Computed values

formula	symmetry	system	functional	remark	result	measured
ordered PbS0.5Se0.5	P-1, #2	-	PBEsol	doubtful: it relaxed to a cell whose proportions differ from the given one's by over 8%	volume 26.9 Å³/atom	-
Ga3InTeSe3	P3m1, #156	at 1.5 gigapascals	MACE-MPA-0+D3(BJ) (machine-learned potential)	-	volume 25.9 Å³/atom	-
Hg3AsSe4I	P63mc, #186	-	revPBE	-	calculated smallest direct gap 1.324 eV	-
AgNiAsCl	R3m	-	PET-OMat-S (machine-learned potential)	-	volume 18.5 Å³/atom	-
ordered PtSn0.5Si0.5	Pmn21, #31	-	r²SCAN	-	energy of formation -0.59 eV/atom	-
ordered GaTe0.75S0.25	P3m1, #156	(0001) in-plane biaxial strain of -1%	PBE+D3(BJ)	-	volume 27.4 Å³/atom	-
MoP	P63/mmc, #194	+1.5% strain applied along the [1-100] axis	PET-OMAD-S (machine-learned potential)	-	volume 14.2 Å³/atom	unstrained MoP (P-6m2): volume 14.35 Å³/atom (diffraction)
B3 AlAs	-	(001) in-plane biaxial strain of +1.5%	PET-OMat-S (machine-learned potential)	-	energy relative to the unstrained cell 3.310 meV/atom; mean in-plane stress, positive in tension 1.515 GPa	-
rutile GeO2	-	+0.75% strain applied along the [001] axis	PBEsol	-	calculated band gap 1.48 eV	unstrained GeO2 (rutile, P42/mnm): band gap 4.68 eV
Si3N4	I-43d, #220	constrained to the Ge3N4 lattice	PBEsol	-	calculated smallest direct gap 2.894 eV	unstrained Si3N4 (c (cubic), Fd-3m): band gap 4.8 eV
ordered WSe1.75Te0.25	Cm, #8	(100) in-plane biaxial strain of +1.2%	PBE+D3(BJ)	doubtful	mean electron mass 0.48 m_e	-
ordered Ge0.25Si0.75	R3m, #160	+3% (0001) biaxial strain, out-of-plane dimension fixed	PET-OMat-S (machine-learned potential)	without LO-TO splitting	top optical phonon 461 cm-1	Ge0.25Si0.75 (diamond-type random alloy, Fd-3m): highest zone-centre phonon 502 cm⁻¹ (film, 300 K, Raman scattering)
CuAu-ordered In0.5Ga0.5Sb	-	-	LDA	-	energy relative to the P3m1 structure -6.88 meV/atom	-
InP	P63/mmc, #194	-	r²SCAN	-	volume 21.1 Å³/atom	InP (F-43m): volume 25.03 Å³/atom (diffraction)
HfO2	P42/nmc, #137	+3% (110) biaxial strain, out-of-plane dimension fixed	revPBE	-	energy relative to the unstrained cell 22.46 meV/atom; mean in-plane stress, positive in tension 9.825 GPa	-
GeSb2Te4	I-4m2	at 0.5 GPa	PBEsol	-	volume 30.4 Å³/atom	-